- SnP2Se6 (R3): optB86b-vdW atomic volume 25.8 Å^3/atom
- HS$_{2}$O$_{4}$Cl$_{3}$ (P$\bar{1}$, #2): r2SCAN+rVV10 atomic volume 17.5 Å^3/atom
- NaBa$_{2}$Ag$_{6}$ (P6/mmm, #191): r2SCAN atomic volume 26.8 Å^3/atom
- CuTaS$_{3}$ (P2$_{1}$/m, #11): r2SCAN atomic volume 20.5 Å^3/atom [lab value: CuTaS3 (Pnma): volume 19.80 Å³/atom (diffraction)]